Formula, Space group, Case, Method, Remark, Result, experiment
In₅PAs₄, "I-4, tetragonal", biaxially strained by -1% in the (001) plane, r2SCAN+D3(BJ)-ATM, -, computed Eg 0.34 eV, -
Mg3SbH3, Pm-3m, -, PET-OMat-S (machine-learned potential), -, ΔEf 0.23 eV atom⁻¹, -
Ba2ZrPbO6, P4/mmm, +1% biaxial strain in the (110) plane, PET-OMat-S (machine-learned potential), -, V/N 16.0 Å³/atom, -
PdAuSn₈, "C222, orthorhombic", "+3% biaxial strain in (100), no Poisson relaxation", r²SCAN, -, mean in-plane stress (negative in compression) 3.352 GPa, -
zinc-blende GaAs, "F-43m, cubic", "-2.4% biaxial strain in (001), no Poisson relaxation", GLLB-SC, -, hole effective mass (harmonic mean over directions) 0.106 m0, unstrained GaAs (F-43m): hole mass 0.47 m_e
Al₂PSb, "R3m, rhombohedral", +2.4% shear deformation between [1-100] and [11-20], PBE, -, average nearest-neighbor distance ⟨dNN⟩ 2.463 angstrom; min. P–1NN distance 2.387 angstrom; d_max from P to its first coordination shell 2.504 angstrom, -
MoO2, -, "sheet, +2% biaxial strain in its plane", r²SCAN, -, electron affinity χ 6.14 eV, -
WMoSe₂Te₂, "P3m1, trigonal", +1.6% uniaxial strain parallel to [1-100], HSE06@PBE, -, computed minimum direct energy gap 1.160 eV, -
Pb2ZrHfO6, Cm, -, HSE06@PBE, -, computed Eg 4.10 eV, -
BaNaAgSnSe₄, "C2, monoclinic", external pressure of 2 GPa, PBE, -, hole effective mass (harmonic mean over directions) 0.846 m0, -
HfZrNb₂O₈, "Pm, monoclinic", -1.5% uniaxial strain parallel to [001], PBEsol, -, d_max from Nb to its first coordination shell 2.191 angstrom; average strain perpendicular to the loading direction 0.524 %, -
Mo₂Co₂Ni, "I4/mmm, tetragonal", biaxially strained by +0.75% in the (110) plane, PBEsol, -, unit cell dimension a 2.595 angstrom; unit cell dimension c 18.39 angstrom; density 9.883 g cm⁻³; average nearest-neighbor distance ⟨dNN⟩ 2.491 angstrom; min. Mo–1NN distance 2.582 angstrom; d_max from Mo to its first coordination shell 2.606 angstrom, -
Cs₂AgYCl₆, "P4/mmm, tetragonal", -, HSE06, -, computed Eg 1.65 eV, -
Zn₂SeTe, "P3m1, trigonal", -, PBE+D3(BJ), -, hole effective mass (harmonic mean over directions) 0.269 m0, -
Nb, "Im-3m, cubic", -, LDA, -, V/N 17.0 Å³/atom, volume 17.98 Å³/atom (diffraction)
Nb3In, Pm-3n, -, LAK, -, D(E) averaged from about 0.2 eV below to about 0.2 eV above EF 1.383 states/eV per atom, -
Cd2SSe, P3m1, -, optB88-vdW, doubtful: the differences between the cells may be largely numerical noise or rounding, effective mass of electrons 0.08 m0, -
RbHgCl₃, "Pm-3m, cubic", -, PBE, -, bulk modulus B0 29 GPa, -
layered LiNbO₂, -, -, PBE, -, hole effective mass (harmonic mean over directions) 0.665 m0, -
SnWO5, Pm, -, PBEsol, -, lowest optical phonon frequency at Γ (imaginary shown as negative) -102.5 cm⁻¹, -
Pt2Se3Te, P3m1, -0.8% biaxial strain in the (0001) plane, LDA, -, D(E) averaged from about 0.2 eV below to about 0.2 eV above EF 0.551 states/eV per atom, -
zinc-blende GaSb, F-43m, +1.6% biaxial strain in the (110) plane, MACE-MPA-0+D3(BJ) (machine-learned potential), without LO-TO splitting, maximum zone-center phonon frequency (no LO-TO splitting) 205 cm⁻¹, "unstrained GaSb (zinc blende, F-43m): highest zone-centre phonon 225.6 cm⁻¹ (Raman scattering)"
LiCuO₂, "C2/m, monoclinic", -, MACE-MPA-0 (machine-learned potential), -, V/N 9.9 Å³/atom, -
SrPdO₂, "P4/mmm, tetragonal", -, PBE, -, ΔEf -1.57 eV atom⁻¹, -